First-principles data

Y2In2GaN5 (R-3m), -2.25% biaxial strain in the (10-10) plane
functional: CHGNet 0.3.0 (machine-learned potential)
volume: 12.9 Å³/atom

K2Pb2O3 (I213)
functional: r2SCAN+rVV10
volume: 20.8 Å³/atom
experiment: volume = 21.31 Å³/atom (diffraction)

ZrSnO4 (Pc)
functional: DFT (PBEsol)
volume: 11.8 Å³/atom

LaPdNiZn (R3m)
functional: HSE06 hybrid DFT
volume: 19.5 Å³/atom

strontium metatantalate (SrTa2O6) (P-31m)
functional: rMS-RPBEl
volume: 15.0 Å³/atom
experiment: SrTa2O6 (Pnma): volume = 13.12 Å³/atom (diffraction)

RbInSnBr6 (P312)
functional: MACE-MPA-0 (machine-learned potential)
volume: 41.8 Å³/atom

SnTaGe2 (Pmc21)
functional: HSE06 hybrid DFT
volume: 22.0 Å³/atom

RhCuAl2 (P63mc)
functional: DFT-LDA
volume: 13.9 Å³/atom